We ran LDA on SiO<sub>2</sub> [I-42d] and found that its average volume per atom is 14.8 Å³/atom. Experimentally, SiO2 (P3221) has a volume of 12.57 Å³/atom (diffraction).
When TiMo<sub>2</sub>Si<sub>2</sub>C<sub>5</sub> [P3m1] is calculated with LDA, the average volume per atom is 11.4 Å³/atom.
When Ta<sub>4</sub>CuNiAl<sub>4</sub> [Amm2] is calculated with r2SCAN, the average volume per atom is 15.2 Å³/atom.
When SrCdCu<sub>4</sub>O<sub>6</sub> [Pmm2] (+2.4% biaxial strain parallel to (001)) is calculated with r2SCAN+D3(BJ), the average volume per atom is 12.6 Å³/atom.
When CrFeB2 [Amm2] is calculated with SevenNet-l3i5 (machine-learned potential), the average volume per atom is 8.3 Å³/atom.
We ran PBEsol on TaAs [R3m] and found that its average volume per atom is 17.2 Å³/atom.
We ran r2SCAN+SOC on BaSrGa<sub>2</sub>Ge<sub>2</sub> [P4mm] and found that its average volume per atom is 27.5 Å³/atom.
When IrRh2Al3 [P4/mmm] is calculated with PBEsol, the average volume per atom is 13.2 Å³/atom.
When Cd<sub>2</sub>Zn<sub>4</sub>S<sub>5</sub>Se [R3m] is calculated with LDA, the average volume per atom is 21.0 Å³/atom.
We ran SCAN+rVV10 on Mo<sub>10</sub>AlSn [C2/m] and found that its average volume per atom is 15.7 Å³/atom.
When AlBN<sub>2</sub> [Cm] (+0.75% biaxial strain parallel to (001)) is calculated with LDA, the average volume per atom is 8.9 Å³/atom.
We ran PET-OMat-S (machine-learned potential) on Zr<sub>3</sub>Co<sub>4</sub>Ge<sub>4</sub> [Immm] and found that its average volume per atom is 15.1 Å³/atom.
We ran r2SCAN on NbRu6Si4W [#139] and found that its average volume per atom is 13.3 Å³/atom.
When In<sub>4</sub>N<sub>3</sub>P [Cm] is calculated with PET-OMAD-S (machine-learned potential), the average volume per atom is 17.7 Å³/atom.
We ran GAM on FeSnSi [I4/mmm] and found that its average volume per atom is 15.3 Å³/atom.
We ran AM05 on Ba<sub>2</sub>YS<sub>3</sub> [P-3m1] and found that its average volume per atom is 27.3 Å³/atom.